Crystal & Symmetry & Case & measured & Theory & Remark & Result \\
\hline
monoclinic IrTe$_{2}$ (iridium ditelluride) & C2/m & - & - & PBE+D3(BJ) & - & density of states within about 0.2 eV of the Fermi energy 0.187 states/eV per atom; total energy with respect to the pyrite-type structure -43.81 meV atom⁻¹ \\
cubic SRO & - & at 3 GPa & SrRuO3 (perovskite, Pnma) at ambient pressure: ordered moment 1.4 μB (for Ru, neutron diffraction) & PW91 & not the ground state & density of states within about 0.2 eV of the Fermi energy 0.471 states/eV per atom; spin polarisation in the vicinity of the Fermi level -0.43 %; maximum spin magnetic moment on a single atom 1.195 μ_B \\
orthorhombic GdLaRu$_{4}$Si$_{4}$ & Cmmm & - & - & GGA-PBE & - & density of states within about 0.2 eV of the Fermi energy 0.522 states/eV per atom; spin polarisation in the vicinity of the Fermi level -4.05 %; maximum spin magnetic moment on a single atom 6.965 μ_B \\
sudburyite (palladium antimonide) & P6$_{3}$/mmc & started as P63/mmc & - & LDA (VWN) & - & density of states within about 0.2 eV of the Fermi energy 0.468 states/eV per atom; ⟨v$_{F}$⟩ 7.623 10⁵ m/s \\
Ga2AlPSb2 & P3m1 & +1.5% biaxial strain in the (0001) plane & - & GGA-PBEsol & - & density of states within about 0.2 eV of the Fermi energy 0.056 states/eV per atom; strain energy per atom 4.176 meV atom⁻¹; half-trace of the in-plane stress tensor (compression negative) 1.750 GPa \\
orthorhombic Cr$_{2}$OTeI$_{2}$ & Pmm2 & - & - & rev-vdW-DF2 & - & density of states within about 0.2 eV of the Fermi energy 0.610 states/eV per atom; spin polarisation in the vicinity of the Fermi level 90.97 %; maximum spin magnetic moment on a single atom 3.320 μ_B \\
hexagonal ReFe$_{9}$ & P$\bar{6}$m2 & - & - & GGA-PBEsol & - & density of states within about 0.2 eV of the Fermi energy 1.139 states/eV per atom \\
LaSn2Pb & P4/mmm & - & - & DFT-LDA & - & density of states within about 0.2 eV of the Fermi energy 0.665 states/eV per atom \\
trigonal WNbS$_{2}$Se$_{2}$ & P3m1 & - & - & GFN1-xTB (tight binding) & - & density of states within about 0.2 eV of the Fermi energy 0.770 states/eV per atom; second-order elastic constant C$_{11}$ 139.1 GPa; second-order elastic constant C$_{12}$ 34.68 GPa; second-order elastic constant C$_{13}$ 16.11 GPa; second-order elastic constant C$_{33}$ 92.75 GPa; second-order elastic constant C$_{44}$ -3.51 GPa \\
cubic ScTi$_{3}$N$_{4}$ & Pm$\bar{3}$m & - & - & GGA-PBEsol & - & density of states within about 0.2 eV of the Fermi energy 0.384 states/eV per atom \\
rutile palladium(II) fluoride & P4$_{2}$/mnm & - & - & GGA-PBEsol & - & density of states within about 0.2 eV of the Fermi energy 0.805 states/eV per atom \\
orthorhombic HfPtSi$_{2}$ & Pmmm & - & - & GGA-PBEsol & - & density of states within about 0.2 eV of the Fermi energy 0.504 states/eV per atom; ⟨v$_{F}$⟩ 5.690 10⁵ m/s \\
awaruite (Ni$_{3}$Fe) & - & +1% uniaxial strain along [001] & unstrained Ni3Fe (Cu3Au type, Pm-3m): ordered moment 2.97 μB (for Fe, ordered, neutron diffraction) & r²SCAN+rVV10 & - & density of states within about 0.2 eV of the Fermi energy 0.575 states/eV per atom; ⟨v$_{F}$⟩ 3.859 10⁵ m/s; spin polarisation in the vicinity of the Fermi level -57.89 %; maximum spin magnetic moment on a single atom 3.108 μ_B \\
rhombohedral AlPSe$_{3}$ & R$\bar{3}$ & - & - & DFT-LDA & - & density of states within about 0.2 eV of the Fermi energy 0.574 states/eV per atom \\
hexagonal GaVS$_{2}$Se$_{2}$ & P$\bar{6}$m2 & - & - & optB88-vdW & - & density of states within about 0.2 eV of the Fermi energy 0.708 states/eV per atom; spin polarisation in the vicinity of the Fermi level -35.91 %; maximum spin magnetic moment on a single atom 0.937 μ_B \\
Pt2GeSi & P21/m & - & - & DFT-LDA & - & density of states within about 0.2 eV of the Fermi energy 0.251 states/eV per atom \\
monoclinic TaNb$_{2}$C$_{3}$ & Cm & - & - & GGA-PBE & - & density of states within about 0.2 eV of the Fermi energy 0.817 states/eV per atom \\
rhombohedral TiNb & R$\bar{3}$m & - & - & GGA-PBEsol & - & density of states within about 0.2 eV of the Fermi energy 1.636 states/eV per atom; ⟨v$_{F}$⟩ 3.913 10⁵ m/s \\
hexagonal Li$_{6}$CS & P$\bar{6}$m2 & - & - & optB86b-vdW & - & density of states within about 0.2 eV of the Fermi energy 0.105 states/eV per atom \\
1T-niobium diselenide & - & - & - & r²SCAN+rVV10 & - & density of states within about 0.2 eV of the Fermi energy 0.597 states/eV per atom; ⟨v$_{F}$⟩ 4.556 10⁵ m/s \\
PdCu3InBi & P-6m2 & at 8 GPa & - & SCAN & doubtful & density of states within about 0.2 eV of the Fermi energy 0.326 states/eV per atom \\
hexagonal HfMoN$_{2}$ & P$\bar{6}$m2 & - & - & GGA-PBE & - & density of states within about 0.2 eV of the Fermi energy 0.271 states/eV per atom; ⟨v$_{F}$⟩ 2.298 10⁵ m/s \\
rhombohedral PbSnAs$_{2}$ & R3m & - & - & PBEsol+D3(BJ) & - & density of states within about 0.2 eV of the Fermi energy 0.475 states/eV per atom \\
tetragonal MgMnGe & P4/nmm & -0.75% uniaxial strain along [001] & unstrained MgMnGe (P4/nmm): ordered moment 2.9 μB (powder, for Mn, 2 K, neutron diffraction) & WC & - & density of states within about 0.2 eV of the Fermi energy 0.572 states/eV per atom; spin polarisation in the vicinity of the Fermi level -23.97 %; maximum spin magnetic moment on a single atom 2.085 μ_B \\
orthorhombic NbWO$_{5}$ & Amm2 & on the lattice of RuWO5 & - & GGA-PBE & - & density of states within about 0.2 eV of the Fermi energy 0.359 states/eV per atom \\
Na2Ni2CS & P4mm & +2% biaxial strain in the (001) plane, other dimensions held & - & GGA-PBEsol & - & density of states within about 0.2 eV of the Fermi energy 0.440 states/eV per atom; strain energy per atom 5.113 meV atom⁻¹; half-trace of the in-plane stress tensor (compression negative) 2.434 GPa \\
TaNb3C4 & P-6m2 & +2.4% biaxial strain in the (0001) plane & - & r²SCAN & - & density of states within about 0.2 eV of the Fermi energy 0.465 states/eV per atom \\
hexagonal WHfSe$_{4}$ & P$\bar{6}$m2 & - & - & optB88-vdW & - & density of states within about 0.2 eV of the Fermi energy 0.155 states/eV per atom; G$_{Hill}$ 22.16 GPa; aggregate Young's modulus Y (VRH) 56.91 GPa; second-order elastic constant C$_{11}$ 143.1 GPa; second-order elastic constant C$_{12}$ 52.49 GPa; second-order elastic constant C$_{13}$ 9.97 GPa \\
cubic La$_{3}$Al & Pm$\bar{3}$m & on the lattice of La3In & - & r²SCAN+D3(BJ) & - & density of states within about 0.2 eV of the Fermi energy 1.347 states/eV per atom; ⟨v$_{F}$⟩ 3.080 10⁵ m/s \\
hexagonal HfWN$_{2}$ & P$\bar{6}$m2 & -2.4% uniaxial strain along [0001] & - & GGA-PBEsol & - & density of states within about 0.2 eV of the Fermi energy 0.379 states/eV per atom \\
cubic Tb$_{3}$Al & Pm$\bar{3}$m & -1% uniaxial strain along [111] & - & rSCAN & - & density of states within about 0.2 eV of the Fermi energy 0.777 states/eV per atom; ⟨v$_{F}$⟩ 2.242 10⁵ m/s; spin polarisation in the vicinity of the Fermi level 6.71 %; maximum spin magnetic moment on a single atom 6.093 μ_B \\
ZnB4In & Pmmm & - & - & TPSS & - & density of states within about 0.2 eV of the Fermi energy 0.146 states/eV per atom \\